Simulation summary

HSE06 predicts that ordered Cd0.5Zn0.5PbO2 in Imm2 (under an applied pressure of 2.5 GPa) has a theoretical band gap of 2.42 eV.
B3PW91 gives open-framework Si (Si24) in Cmcm (+3.38% shear strain between [010] and [100]) a theoretical band gap of 1.49 eV. Experimentally, unstrained Si (Cmcm) has a band gap of 1.29 eV (powder, optical absorption edge).
PBEsol+DMFT gives TaNiTe5 in Cmcm a theoretical band gap of 0.00 eV.
ωB97X gives La3Ag3Sb4 in I-43d a theoretical band gap of 4.29 eV.
LDA gives HfNi6Ge6 in P6/mmm (+1.5% biaxial strain in the (0001) plane) a theoretical band gap of 0.00 eV.
LDA predicts that IrPtNi2Al4 in R-3m has a theoretical band gap of 0.00 eV.
HSE06 gives cubic zirconium(IV) oxide a theoretical band gap of 4.99 eV. Experimentally, it has a band gap of 5.8 eV (cubic fluorite, indirect).
MVS gives Ru3Ga in Pm-3m a theoretical band gap of 0.00 eV.
HISS gives L12 TiIr3 a theoretical band gap of 0.00 eV.
HSE06 predicts that YGaPbSi in P4/mmm has a theoretical band gap of 0.00 eV.
HSE06 predicts that Y4CoCuPd in P2/m has a theoretical band gap of 0.00 eV.
PBEsol gives MgAg2SiS2Se2 in C2 a theoretical band gap of 1.10 eV.
r²SCAN predicts that TiW2CrN4 in P3m1 (biaxially strained by -3.6% in the (0001) plane, cell otherwise fixed) has a theoretical band gap of 0.00 eV.
HSE06 gives Ga3Al4As6Sb in Imm2 a theoretical band gap of 1.56 eV.
HSE06 gives KO3I in P2_1/m a theoretical band gap of 4.15 eV. Experiment gives KO3I (P1) an optical gap of 4.02 eV (single crystal, 298 K, optical absorption edge).
HSE06 gives MnRu4Sn3 in I4/mmm a theoretical band gap of 0.00 eV.